β-tellurium trioxide, -3% equibiaxial strain in (11-20) by optB88-vdW => theoretical VBM–CBM gap 0.87 eV; vs measured: unstrained TeO3 (VF3-type rhombohedral (phase I, beta-TeO3), R-3c): band gap = 3.25 eV (powder)
n = 2 Ruddlesden–Popper Ba3Hf2S7 by revTPSS => harmonic average of the effective mass of holes over crystal directions 0.797 m0
AgCuAl2O4 (P-6m2) by PBEsol+U+D3 => effective mass of electrons 0.67 m0
Na2LiInBr2Cl4 (P1), uniaxial [100] strain of -1.6% by DFT-PBEsol => elastic strain energy 0.624 meV per atom, tension-positive uniaxial stress -0.471 GPa